A (001)-oriented surface of tetragonal scheelite BiVO₄ (5.9-Å-thick slab) was studied in PBE, where its calculated band gap equals 2.59 eV.
A (010)-oriented surface of RbYCdAs₂ [Cmc2₁, no. 36] (7.5-Å-thick slab) was studied in PBE0@PBE, where its calculated band gap equals 1.72 eV.
Within optB88-vdW, the (11-20) surface of MoP [P-6m2] (8.1 Å film) is found to have a calculated band gap of 0.00 eV. In the lab, bulk MoP (P-6m2) shows a band gap of 0 eV (a metal, no gap).
FeNiB [Fmmm] was studied in PBEsol, where its calculated band gap equals 0.00 eV.